First-principles data

Within DD-RSH-CAM, MgIn$_{2}$SnS$_{4}$ (I$\bar{4}$2m) is found to have a calculated band-gap energy of 0.79 eV.
CaCd$_{7}$O$_{8}$ (P3m1) was studied in PBEsol (remark: doubtful: the gap is so narrow that the bands may be inverted), where its average electron effective mass equals 0.07 mₑ.
Ti$_{3}$Mo (Imma) was studied in r2SCAN, where its atomic volume equals 16.5 Å³/atom.
BaYSe$_{2}$F (P4/mmm) (-3% biaxial strain in the (001) plane) was studied in LDA, where its mean electronic dielectric constant ε$_{∞}$ equals 6.004, its mean long-wavelength refractive index equals 2.450 and its extraordinary minus ordinary refractive index equals -0.423.
Within MACE-MPA-0 (machine-learned potential), TiS (P$\bar{6}$m2) (remark: without LO-TO splitting) is found to have a highest-frequency Γ mode without LO–TO splitting of 294 1/cm.
trigonal Cs$_{3}$Bi$_{2}$Br$_{9}$ (-1.5% biaxial strain in the (0001) plane) was studied in r2SCAN (remark: without LO-TO splitting), where its highest-frequency Γ mode without LO–TO splitting equals 192 1/cm. Measurements on unstrained Cs3Bi2Br9 (trigonal (I), P-3m1) find a highest zone-centre phonon of 192 cm⁻¹ (powder, 300 K, Raman).
Zn4GaGe (Pmmm) was studied in PET-OMat-S (machine-learned potential) (remark: doubtful: it relaxed to a cell whose proportions differ from the given one's by over 8%), where its heat of formation equals 0.09 eV per atom.
Within HSE06, Mn$_{2}$Ge (P6$_{3}$/mmc) (-0.5% biaxial strain in the (0001) plane) is found to have a calculated band-gap energy of 0.00 eV.
cubic LuH$_{2}$ (+1.5% shear strain between [001] and [110]) was studied in r2SCAN, where its lowest optical phonon frequency at Γ (imaginary shown as negative) equals 960.6 1/cm, its λ equals 0.326 and its conduction-electron mean free path at room temperature equals 10.23 nm.
Within PBEsol, K$_{3}$NaZn$_{2}$Se$_{4}$ (Cm) is found to have a heat of formation of -0.99 eV per atom.
InGa2P3 (I-4m2) (at 2 GPa) was studied in GFN1-xTB (tight binding) (remark: without LO-TO splitting), where its highest-frequency Γ mode without LO–TO splitting equals 362 1/cm.
Within rVV10, Sn$_{2}$HfTe$_{6}$ (C2/m) is found to have a mean Hf-site bond distance (CN = 6) of 2.926 Å.
Within SevenNet-0 (machine-learned potential), K$_{2}$Li$_{2}$TiSe$_{4}$ (C222) is found to have an atomic volume of 28.1 Å³/atom.
Within r2SCAN, LaY$_{3}$O$_{6}$ (Cm) is found to have a static dielectric constant κ of 21.9.
stannite Cu$_{2}$CdSnSe$_{4}$ (+3% uniaxial strain along [001]) was studied in r2SCAN, where its strain averaged over the two transverse directions equals -1.143 %.
Within PBEsol, Zr$_{3}$Zn (Pm$\bar{3}$n) is found to have a lowest optical phonon frequency at Γ (imaginary shown as negative) of 107.3 1/cm, a λ of 0.582 and a conduction-electron mean free path at room temperature of 5.553 nm.
Within PET-OMAD-S+D3(BJ) (machine-learned potential), Cu$_{2}$ZnSnS$_{3}$Se (P1) (+1% uniaxial strain along [010]) is found to have a lowest optical phonon frequency at Γ (imaginary shown as negative) of 62.29 1/cm.
Within HSE06, BaAg$_{5}$ (F$\bar{4}$3m) is found to have a heat of formation of -0.11 eV per atom.
YCo$_{2}$Ge$_{2}$ (I4/mmm) (+3% biaxial strain in the (001) plane, other dimensions held) was studied in MACE-MPA-0 (machine-learned potential), where its strain energy E$_{s}$ equals 22.73 meV atom⁻¹ and its average in-plane stress (tensile positive) equals 7.150 GPa.
FePd$_{3}$Al$_{4}$ (P4/mmm) was studied in PBEsol, where its elastic modulus C$_{33}$ equals 237.4 GPa, its elastic modulus C$_{44}$ equals 99.67 GPa, its ν (Hill average) equals 0.308, its polycrystalline longitudinal sound velocity equals 6.115 km s⁻¹, its transverse sound velocity v$_{t}$ of the polycrystalline aggregate equals 3.222 km s⁻¹ and its Debye temperature (elastic) equals 451.8 K.
Ti3TeSe (Cmcm) was studied in LDA (remark: doubtful: it includes the strain energy of another functional's geometry), where its heat of formation equals -0.78 eV per atom.
Within PBEsol, L12 TiPt$_{3}$ (Pm$\bar{3}$m) is found to have an atomic volume of 14.8 Å³/atom. As measured, it has a volume of 14.80 Å³/atom (diffraction).
ScSeF (C2/m) was studied in vdW-DF, where its atomic volume equals 19.3 Å³/atom.
Within HSE06, Pd$_{7}$Co (Fm$\bar{3}$m) (remark: without LO-TO splitting) is found to have a highest-frequency Γ mode without LO–TO splitting of 236 1/cm.
RuAl (P213) was studied in r2SCAN, where its calculated band-gap energy equals 0.00 eV. Experiment gives RuAl (Pm-3m) a band gap of 0 eV (metallic, no gap).
PdAu$_{2}$Zn$_{2}$ (R$\bar{3}$m) (-1.5% biaxial strain in the (0001) plane) was studied in HSE06 (remark: without LO-TO splitting), where its highest-frequency Γ mode without LO–TO splitting equals 190 1/cm.
Within r2SCAN+rVV10, BaNiIn (P$\bar{6}$m2) is found to have an atomic volume of 28.2 Å³/atom.
Within SevenNet-0 (machine-learned potential), Ni$_{4}$Cu$_{3}$ (R3) is found to have a VRH shear modulus G of 58.21 GPa, a Young's modulus (Voigt–Reuss–Hill average) of 158.1 GPa, an elastic modulus C$_{11}$ of 277.8 GPa, an elastic modulus C$_{12}$ of 145.6 GPa, an elastic modulus C$_{13}$ of 133.3 GPa and an elastic modulus C$_{33}$ of 294.1 GPa.
Rb$_{3}$Cr$_{3}$Te$_{5}$S (Cm) was studied in HSE06, where its average nearest-neighbor distance around S (CN = 3) equals 2.514 Å and its average nearest-neighbor distance around Te (CN = 3) equals 2.790 Å.
Ca$_{4}$PdPtAu$_{2}$P$_{4}$ (Imm2) was studied in PET-OMat-S (machine-learned potential), where its VRH shear modulus G equals 31.01 GPa, its Young's modulus (Voigt–Reuss–Hill average) equals 81.88 GPa, its highest Γ-point phonon frequency of the simulation cell equals 340.7 1/cm, its E$_{mix}$ (ref. Ca$_{2}$PdAuP$_{2}$ and Ca$_{2}$PtAuP$_{2}$, both P$\bar{6}$m2) equals -1.294 meV atom⁻¹, its ν (Hill average) equals 0.320 and its polycrystalline longitudinal sound velocity equals 4.239 km s⁻¹.
Within mBJ, BaTa$_{2}$O$_{6}$ (P$\bar{3}$1m) (remark: doubtful) is found to have an average electron effective mass of 4.52 mₑ.
C49-TiSi$_{2}$ was studied in MS0, where its heat of formation equals -0.37 eV per atom. Measurements on TiSi2 (Fddd) find a formation enthalpy of -160 kJ/mol (mass spectrometry).